DFT results

Compound & Symmetry & Case & experimental value & Theory & Remark & Calculated band gap [eV] \\
\hline
MgTe & F-43m & -1.5% uniaxial strain along [111] & unstrained MgTe (F-43m): band gap 3.5 eV (quoted in the Experimental column of Table 1) & HSE06 & - & 3.20 \\
Ni$_{2}$AgCu$_{5}$ intermetallic & No. 25 & uniaxial strain ε = -1% along [100] & - & LDA & - & 0.00 \\
AsIn$_{6}$P$_{5}$ & No. 157 & under +3% shear between [11$\bar{2}$0] and [1$\bar{1}$00] & - & HSE06 & - & 1.19 \\
Cu$_{3}$Ag intermetallic & No. 59 & at the lattice parameters of Cu$_{3}$In & - & HSE06 & - & 0.00 \\
Hf$_{3}$Ga$_{2}$ intermetallic & No. 127 & biaxial ε$_{∥}$ = +3%, (001) plane & - & r2SCAN+SOC & - & 0.00 \\
CoPdSn$_{6}$ intermetallic & No. 148 & at the lattice parameters of CoCuSn$_{6}$ & - & rev-vdW-DF2 & - & 0.00 \\
BaCs$_{2}$F$_{2}$SrTe$_{2}$ & No. 99 & external pressure of 1.5 GPa & - & r2SCAN & - & 1.40 \\
yttrium iron carbide (YFe$_{2}$C$_{2}$) & No. 139 & - & - & HSE06 & - & 0.00 \\
Cs2TaSBr5 & I4mm & - & - & r2SCAN & - & 2.14 \\
C$_{2}$H$_{2}$Cl$_{4}$ & No. 14 & - & - & HSE06+D3(BJ) & - & 6.85 \\
C12H12Cl4AgN2 & P-1 & constrained to the C12H12Cl4CuN2 lattice & - & HSE06+D3(BJ) & doubtful: a missing or small moment may come from starting with too little spin, or none & 0.00 \\
tantalum cobalt boride (Ta$_{2}$CoB$_{2}$) & No. 71 & at the lattice parameters of Mo$_{2}$CoB$_{2}$ & - & LAK & - & 0.00 \\
AlAs$_{3}$Ga$_{5}$N$_{3}$ & No. 156 & +2.4% equibiaxial strain in (0001), other strain components zero & - & HSE06 & - & 0.00 \\
cesium potassium arsenide (CsK$_{5}$As$_{2}$) & No. 156 & - & - & revPBE0 & - & 1.29 \\
lanthanum manganese oxide (La$_{3}$Mn$_{2}$O$_{7}$) & No. 139 & - & - & r2SCAN & - & 0.00 \\
F$_{3}$In$_{2}$P$_{3}$Sc$_{2}$ & No. 5 & uniaxial strain ε = +1.5% along [010] & - & GW (G₀W₀@PBE) & - & 1.25 \\